Compound, Symmetry, Method, Remark, ΔHf [eV atom⁻¹], observed
L12 ScRh₃, -, r2SCAN+SOC, -, -0.6, "formation enthalpy -207 kJ/mol, or -0.536 eV per atom (give or take 0.015, by direct synthesis calorimetry)"
S6 Te2 Zr1, C2/m, r2SCAN+SOC, doubtful: it includes the strain energy of another functional's geometry, -0.5, -
rock salt aluminum phosphide, -, r2SCAN-L, -, -0.4, "AlP (F-43m): formation enthalpy -166.5 kJ/mol (single crystal, 298 K)"
As1 Na1 Se2, R-3m, RPA@r2SCAN, -, -0.6, -
ordered Al₀.₆Ga₀.₄As, Imm2, DFT (r2SCAN), -, -0.6, -
Bi2 O8 S1 Sb4, P-1, DFT (r2SCAN), -, -1.2, -
Au2AgCu, Immm, SevenNet-0 (machine-learned potential), -, 0.0, -
Ge1 Ni2 Si1 Y2, P-6m2, RPA@r2SCAN, doubtful: it includes the strain energy of another functional's geometry, -0.8, -
Ba₂Al₃GaTe₈ (barium aluminum gallium telluride), P-42m, PET-OMAD-S (machine-learned potential), -, -0.8, -
K2H2Se, C2/c, PBEsol+SOC, -, -0.7, -
C3 Ge3 Si2, Fmm2, PET-OMat-S (machine-learned potential), -, 0.3, -
intermetallic Ag₂Cu₃, R-3m, MACE-MPA-0 (machine-learned potential), -, 0.2, -